1. tetragonal Ru2 Si2 Yb1 [I4/mmm]: optB86b-vdW electronic density of states near the Fermi level (within about 0.4 eV) 0.419 states/eV per atom
2. PdCoGe [P-62m]: r2SCAN+rVV10 (remark: not the ground state) electronic density of states near the Fermi level (within about 0.4 eV) 0.489 states/eV per atom, spin polarization P close to the Fermi level -50.77 %, maximum site-projected spin moment 1.562 Bohr magnetons
3. orthorhombic ordered Hf0.5Ti0.5VO4 [Imm2], neutral O vacancy (Vac_O) (site 4 of 4), cell size N_atoms = 36: DFT-r2SCAN electronic density of states near the Fermi level (within about 0.4 eV) 0.210 states/eV per atom, spin polarization P close to the Fermi level 99.99 %, total spin moment per cell 8 Bohr magnetons, maximum site-projected spin moment 1.267 Bohr magnetons
4. MgCu2-type YbPt2, neutral Pt vacancy (V_Pt), cell size N_atoms = 24: revTPSS (remark: doubtful) electronic density of states near the Fermi level (within about 0.4 eV) 0.593 states/eV per atom
5. cubic Al4 Nb1 Zr1 [F-43m], Ti at the Zr position (Ti_Zr), on 1 of 4 sublattice sites: r2SCAN+SOC electronic density of states near the Fermi level (within about 0.4 eV) 0.415 states/eV per atom
6. tetragonal Ru2 Sn1 U2 [P4/mbm], Bi at the Sn position (Bi_Sn), on 1 of 6 sublattice sites: DFT-r2SCAN electronic density of states near the Fermi level (within about 0.4 eV) 1.947 states/eV per atom
7. Ba3Ir4Ge4 [I-42m]: rMS-RPBEl electronic density of states near the Fermi level (within about 0.4 eV) 0.529 states/eV per atom
8. Mg2RhNiSb2 [C2/c], Bi substituting for Sb, 1 in 8: DFT-PBEsol electronic density of states near the Fermi level (within about 0.4 eV) 0.566 states/eV per atom
9. VSn3S8 [R-3m], neutral Sn-on-S antisite (next to 2 Sn and 1 V), 24-atom cell: DFT-PBEsol electronic density of states near the Fermi level (within about 0.4 eV) 0.346 states/eV per atom, spin polarization P close to the Fermi level 35.06 %, total spin moment per cell 3.285 Bohr magnetons, maximum site-projected spin moment 1.291 Bohr magnetons
10. Pd2BiTe3 [P-3m1]: optB88-vdW electronic density of states near the Fermi level (within about 0.4 eV) 0.481 states/eV per atom
11. tetragonal Ga2 Pd1 Sr1 Zn1 [I-4m2], neutral Zn-on-Pd antisite defect (Zn_Pd), cell size N_atoms = 25: DFT-r2SCAN electronic density of states near the Fermi level (within about 0.4 eV) 0.429 states/eV per atom
12. NbW3S7Se [Cm], neutral S vacancy (site 6 of 7), 24-atom cell: HISS electronic density of states near the Fermi level (within about 0.4 eV) 0.100 states/eV per atom
13. tetragonal Cu1 Hf5 Zn4 [P4/mmm], neutral Zn vacancy (V_Zn) (site 2 of 2), cell size N_atoms = 40: BEEF-vdW electronic density of states near the Fermi level (within about 0.4 eV) 0.730 states/eV per atom
14. VMn2Ga [Fm-3m]: DFT-PBEsol (remark: doubtful) electronic density of states near the Fermi level (within about 0.4 eV) 0.701 states/eV per atom, spin polarization P close to the Fermi level -72.76 %, maximum site-projected spin moment 1.320 Bohr magnetons [experimental value: ordered moment 1.28 μB (for Mn, with roughly 8% anti-site disorder, at 6 K, by neutron diffraction)]
15. Ba2LuIrO6 [Fm-3m]: DFT-r2SCAN electronic density of states near the Fermi level (within about 0.4 eV) 0.294 states/eV per atom, spin polarization P close to the Fermi level -89.34 %, maximum site-projected spin moment 0.960 Bohr magnetons
16. V2W3N5 [Cm], Sb substituting for W (site 2 of 3), 1 in 9: DFT-HSE06 (remark: doubtful: the cell isn't fully relaxed) electronic density of states near the Fermi level (within about 0.4 eV) 0.139 states/eV per atom
17. trigonal Mo1 Ta1 W4 [P-3m1]: DFT-r2SCAN electronic density of states near the Fermi level (within about 0.4 eV) 0.403 states/eV per atom
18. NiCu2In [P4/mmm], neutral Ni-on-Cu antisite, 32-atom cell: DFT-PBEsol electronic density of states near the Fermi level (within about 0.4 eV) 0.451 states/eV per atom
19. monoclinic Pt1 S1 Se3 V1 [Cm]: DFT (LDA) electronic density of states near the Fermi level (within about 0.4 eV) 0.534 states/eV per atom, spin polarization P close to the Fermi level 47.32 %, maximum site-projected spin moment 1.013 Bohr magnetons
20. YB4 [P4/mbm], Ca substituting for Y, 1 in 8: DFT-r2SCAN electronic density of states near the Fermi level (within about 0.4 eV) 0.117 states/eV per atom
21. monoclinic Ag1 Bi2 F8 [C2/m], neutral F vacancy (V_F) (next to 2 Ag), cell size N_atoms = 33: DFT-r2SCAN electronic density of states near the Fermi level (within about 0.4 eV) 0.163 states/eV per atom
22. monoclinic Ag5 Pd6 Sn1 [P2/m], neutral Pd vacancy (V_Pd) (next to 6 Ag, 4 Pd and 2 Sn), cell size N_atoms = 24: r2SCAN+D3(BJ) electronic density of states near the Fermi level (within about 0.4 eV) 0.272 states/eV per atom
23. tetragonal Pt3Al [P4/mbm], Zn at the Pt position (Zn_Pt) (site 2 of 3), on 1 of 24 sublattice sites: r2SCAN+D3(BJ)-ATM electronic density of states near the Fermi level (within about 0.4 eV) 0.429 states/eV per atom
24. cubic Mo1 Ni5 [F-43m], Re at the Mo position (Re_Mo), on 1 of 4 sublattice sites: DFT-HSE06 electronic density of states near the Fermi level (within about 0.4 eV) 0.701 states/eV per atom
25. hexagonal pentaniobium trisilicide [P6_3/mcm], Na at the Nb position (Na_Nb) (8-fold site), on 1 of 20 sublattice sites: DFT-PBEsol electronic density of states near the Fermi level (within about 0.4 eV) 0.699 states/eV per atom
26. orthorhombic P1 S1 Sc2 [Pmmn]: r2SCAN+rVV10 electronic density of states near the Fermi level (within about 0.4 eV) 0.357 states/eV per atom
27. orthorhombic Al3 Pt1 Rh1 Ru1 [Amm2], neutral Al vacancy (V_Al) (next to 6 Al, 2 Pt, 2 Rh and 4 Ru), cell size N_atoms = 24: DFT-PBEsol electronic density of states near the Fermi level (within about 0.4 eV) 0.276 states/eV per atom
28. hexagonal Al1 Au1 Nb1 [P-6m2]: DFT-HSE06 electronic density of states near the Fermi level (within about 0.4 eV) 0.443 states/eV per atom
29. rhombohedral Pd1 Sr2 Zn1 [R3m]: DFT (LDA) electronic density of states near the Fermi level (within about 0.4 eV) 0.567 states/eV per atom
30. La6SnBi [P4/mmm], Mg substituting for Sn, 1 in 4: DFT-PBEsol electronic density of states near the Fermi level (within about 0.4 eV) 1.206 states/eV per atom
31. monoclinic Hf3 S2 Se8 Ta2 [Cm]: rVV10 electronic density of states near the Fermi level (within about 0.4 eV) 0.325 states/eV per atom
32. tetragonal B1 C1 Rh1 Y1 [P4/nmm], O at the C position (O_C), on 1 of 8 sublattice sites: r2SCAN+D3(BJ)-ATM electronic density of states near the Fermi level (within about 0.4 eV) 0.316 states/eV per atom